{"compound": "NiFeC2O6", "space_group": "R-3", "method": "CHGNet 0.3.0 (machine-learned potential)", "Hill shear modulus [GPa]": 29.48, "Young's modulus E in the Hill approximation [GPa]": 79.55, "highest Γ-point phonon frequency of the simulation cell [1/cm]": 1220, "formation energy referenced to the R-3c phases of FeCO3 and NiCO3 [meV atom⁻¹]": -7.178, "isotropic Poisson ratio (VRH)": 0.349, "isotropic aggregate VP [km/s]": 5.648}
{"compound": "B12AsP", "space_group": "R3m", "method": "PBEsol", "Hill shear modulus [GPa]": 180.1, "Young's modulus E in the Hill approximation [GPa]": 414.3, "highest Γ-point phonon frequency of the simulation cell [1/cm]": 1036, "formation energy referenced to the R-3m phases of B6P and B6As [meV atom⁻¹]": 4.110, "isotropic Poisson ratio (VRH)": 0.150, "isotropic aggregate VP [km/s]": 11.82}
{"compound": "Al2Ni2Co", "space_group": "Imm2", "method": "SevenNet-0 (machine-learned potential)", "remark": "doubtful: it relaxed to a cell whose proportions differ from the given one's by over 8%", "Hill shear modulus [GPa]": 57.91, "Young's modulus E in the Hill approximation [GPa]": 156.8}
{"compound": "zinc-blende ZnS", "method": "PET-OMat-S (machine-learned potential)", "Hill shear modulus [GPa]": 33.58, "Young's modulus E in the Hill approximation [GPa]": 86.75, "C11 [GPa]": 97.08, "C12 [GPa]": 55.68, "C44 [GPa]": 46.43, "isotropic Poisson ratio (VRH)": 0.292, "measured": "shear modulus 30.9 GPa (isotropic average of measured elastic constants), Young's modulus 74 GPa (polycrystal, CVD, treated at high temperature and pressure), C11 98.1 GPa (zinc blende), C12 65.3 GPa (cubic, 293 K), C44 46.13 GPa (β, single crystal), Poisson's ratio 0.31 (sphalerite, isotropic polycrystal average)"}
{"compound": "double perovskite Ba2MgWO6", "space_group": "Fm-3m", "method": "BLYP", "Hill shear modulus [GPa]": 65.40, "Young's modulus E in the Hill approximation [GPa]": 164.6, "C11 [GPa]": 170.0, "C12 [GPa]": 85.42, "C44 [GPa]": 87.59}
{"compound": "ordered HgTe0.75S0.25", "space_group": "P-43m", "method": "PBEsol", "Hill shear modulus [GPa]": 11.41, "Young's modulus E in the Hill approximation [GPa]": 31.59, "highest Γ-point phonon frequency of the simulation cell [1/cm]": 217.5, "formation energy referenced to the F-43m phases of HgTe and HgS [meV atom⁻¹]": 22.43, "isotropic Poisson ratio (VRH)": 0.384, "isotropic aggregate VP [km/s]": 2.775}
{"compound": "Mg3Sn", "space_group": "Cmmm", "method": "PET-OMat-S (machine-learned potential)", "Hill shear modulus [GPa]": 23.86, "Young's modulus E in the Hill approximation [GPa]": 60.83, "highest Γ-point phonon frequency of the simulation cell [1/cm]": 258.7}
{"compound": "ordered ZnSe0.25Te0.75", "space_group": "Amm2", "method": "MACE-MPA-0 (machine-learned potential)", "Hill shear modulus [GPa]": 21.20, "Young's modulus E in the Hill approximation [GPa]": 55.33, "isotropic Poisson ratio (VRH)": 0.305}
{"compound": "Mg2Ge3O8", "space_group": "C2/m", "method": "rigid-ion Morse (force field)", "Hill shear modulus [GPa]": 58.63, "Young's modulus E in the Hill approximation [GPa]": 156.8, "isotropic Poisson ratio (VRH)": 0.337, "isotropic aggregate VP [km/s]": 7.065, "shear sound speed (polycrystalline) [km/s]": 3.504, "θD from elastic constants [K]": 533.8}
{"compound": "CdCuGeO4", "space_group": "Pmc21", "method": "MACE-MPA-0 (machine-learned potential)", "Hill shear modulus [GPa]": 37.61, "Young's modulus E in the Hill approximation [GPa]": 100.8, "highest Γ-point phonon frequency of the simulation cell [1/cm]": 583.3, "isotropic Poisson ratio (VRH)": 0.341, "isotropic aggregate VP [km/s]": 4.921, "shear sound speed (polycrystalline) [km/s]": 2.419}
{"compound": "Al4Ni3", "space_group": "C2/m", "method": "MACE-MPA-0 (machine-learned potential)", "Hill shear modulus [GPa]": 55.44, "Young's modulus E in the Hill approximation [GPa]": 148.2}
{"compound": "ordered LiTa0.75Nb0.25O3", "space_group": "R3", "method": "MACE-MPA-0+D3(BJ) (machine-learned potential)", "Hill shear modulus [GPa]": 83.28, "Young's modulus E in the Hill approximation [GPa]": 204.3, "highest Γ-point phonon frequency of the simulation cell [1/cm]": 899.8, "formation energy referenced to the R3c phases of LiTaO3 and LiNbO3 [meV atom⁻¹]": -4.242, "isotropic Poisson ratio (VRH)": 0.226, "isotropic aggregate VP [km/s]": 5.930}
{"compound": "ordered Zr0.5Ti0.5Si", "space_group": "Pmn21", "method": "PET-MAD-S 1.6 (machine-learned potential)", "Hill shear modulus [GPa]": 91.01, "Young's modulus E in the Hill approximation [GPa]": 222.0}
{"compound": "ordered CdS0.4Se0.2Te0.4", "space_group": "R3m", "method": "PBEsol", "remark": "doubtful", "Hill shear modulus [GPa]": 13.39, "Young's modulus E in the Hill approximation [GPa]": 36.80, "C11 [GPa]": 69.20, "C12 [GPa]": 41.10, "C13 [GPa]": 35.08, "C33 [GPa]": 79.00}
{"compound": "ZnHg2TeS2", "space_group": "Imm2", "method": "PET-MAD-S 1.6 (machine-learned potential)", "Hill shear modulus [GPa]": 17.12, "Young's modulus E in the Hill approximation [GPa]": 46.31, "highest Γ-point phonon frequency of the simulation cell [1/cm]": 294.9, "formation energy referenced to the Imm2 phases of Hg2ZnTe3 and Hg2ZnS3 [meV atom⁻¹]": 26.22, "isotropic Poisson ratio (VRH)": 0.353, "isotropic aggregate VP [km/s]": 3.315}
{"compound": "SnCaTe2", "space_group": "P4/mmm", "method": "LDA", "Hill shear modulus [GPa]": 26.32, "Young's modulus E in the Hill approximation [GPa]": 66.89, "isotropic Poisson ratio (VRH)": 0.271, "isotropic aggregate VP [km/s]": 3.879, "shear sound speed (polycrystalline) [km/s]": 2.175, "θD from elastic constants [K]": 229.7}
{"compound": "ordered GaAs0.8Sb0.2", "space_group": "R3m", "method": "MACE-MPA-0 (machine-learned potential)", "Hill shear modulus [GPa]": 28.36, "Young's modulus E in the Hill approximation [GPa]": 72.80, "C11 [GPa]": 100.2, "C12 [GPa]": 35.76, "C13 [GPa]": 29.61, "C33 [GPa]": 114.1}
{"compound": "ScAlO3", "space_group": "R32", "method": "MACE-MPA-0 (machine-learned potential)", "Hill shear modulus [GPa]": 97.54, "Young's modulus E in the Hill approximation [GPa]": 249.9, "C11 [GPa]": 350.7, "C12 [GPa]": 144.8, "C13 [GPa]": 108.7, "C33 [GPa]": 297.9, "measured": "ScAlO3 (perovskite, Pnma): shear modulus 140 GPa (isotropic aggregate)"}
{"compound": "ReMo2NbS8", "space_group": "Pm", "method": "PET-MAD-S 1.6+D3(BJ) (machine-learned potential)", "Hill shear modulus [GPa]": 36.46, "Young's modulus E in the Hill approximation [GPa]": 89.33, "isotropic Poisson ratio (VRH)": 0.225}
{"compound": "ordered AlAs0.5Sb0.5", "space_group": "R3m", "method": "MACE-MPA-0 (machine-learned potential)", "Hill shear modulus [GPa]": 27.75, "Young's modulus E in the Hill approximation [GPa]": 72.21, "C11 [GPa]": 102.0, "C12 [GPa]": 39.61, "C13 [GPa]": 37.23, "C33 [GPa]": 112.9}
{"compound": "ordered In0.6Ga0.4P", "space_group": "I-4m2", "method": "PET-OMAD-S (machine-learned potential)", "Hill shear modulus [GPa]": 34.59, "Young's modulus E in the Hill approximation [GPa]": 89.07, "C11 [GPa]": 123.9, "C12 [GPa]": 30.43, "C13 [GPa]": 54.57, "C33 [GPa]": 102.1}
{"compound": "AlGaNP", "space_group": "P3m1", "method": "SevenNet-l3i5 (machine-learned potential)", "Hill shear modulus [GPa]": 40.12, "Young's modulus E in the Hill approximation [GPa]": 107.2, "C11 [GPa]": 152.3, "C12 [GPa]": 84.65, "C13 [GPa]": 81.54, "C33 [GPa]": 184.8}
{"compound": "CdLi3Na3Br8", "space_group": "C2/m", "method": "PBEsol", "Hill shear modulus [GPa]": 11.54, "Young's modulus E in the Hill approximation [GPa]": 29.21, "highest Γ-point phonon frequency of the simulation cell [1/cm]": 273.1, "formation energy referenced to the Fm-3m phases of Na6CdBr8 and Li6CdBr8 [meV atom⁻¹]": 17.15}
{"compound": "ordered GaTa0.75Nb0.25O4", "space_group": "I-42m", "method": "MACE-MPA-0 (machine-learned potential)", "Hill shear modulus [GPa]": 56.71, "Young's modulus E in the Hill approximation [GPa]": 153.3, "highest Γ-point phonon frequency of the simulation cell [1/cm]": 901.5, "formation energy referenced to the I-4m2 phases of GaNbO4 and GaTaO4 [meV atom⁻¹]": 0.171}